Simulation summary

Formula & Space group & System & Theory & Remark & Result & lab value \\
\hline
Mg2In9Ga & P4/mmm & Zn substituting for Mg, 1 in 4 & HSE06 hybrid DFT & - & average DOS within approximately ±0.4 eV of the Fermi level 0.373 states/eV per atom & - \\
YFe2Ge2 & I4/mmm & Ru substituting for Fe, 1 in 10 & DFT (PBEsol) & doubtful & average DOS within approximately ±0.4 eV of the Fermi level 0.923 states/eV per atom; spin polarisation of the electronic states near the Fermi level -29.61 %; net spin magnetic moment per cell 4.244 μ_B; maximum spin magnetic moment on a single atom 0.836 μ_B & - \\
Ge$_5$Si$_7$ & P2 & neutral silicon-site vacancy (site 3 of 5), 48-atom cell & r2SCAN meta-GGA & - & average outward displacement of the defect's nearest neighbors -0.295 angstrom; maximum host-atom displacement 0.444 angstrom & - \\
MgVI$_4$ & R$\bar{3}$m & - & r2SCAN+D3(BJ)-ATM & - & maximum spin magnetic moment on a single atom 2.825 μ_B & - \\
ZrV2 & P63/mmc & - & r2SCAN+D3(BJ)+SOC & - & average volume per atom 16.1 Å³ per atom & ZrV2 (Fd-3m): volume 17.09 Å³/atom (diffraction) \\
La$_6$NiSn$_2$ & P31m & neutral tin-site vacancy, 27-atom cell, from the pure elements & r2SCAN+SOC & doubtful: the cells may differ in a second way, such as a distortion that only some of them made, so their differences needn't come from the stated change & E$_{form}$ 2.98 eV & - \\
Sc$_6$Sb$_5$Se & C2/m & neutral oxygen at an interstitial site, 36-atom cell & DFT (PBEsol) & - & average DOS within approximately ±0.4 eV of the Fermi level 0.253 states/eV per atom & - \\
VRu$_3$ & P6$_3$/mmc & (10$\bar{1}$0) surface, 9.3 Å film & r2SCAN+SOC & - & E$_{vac}$ − E$_F$ 4.65 eV & - \\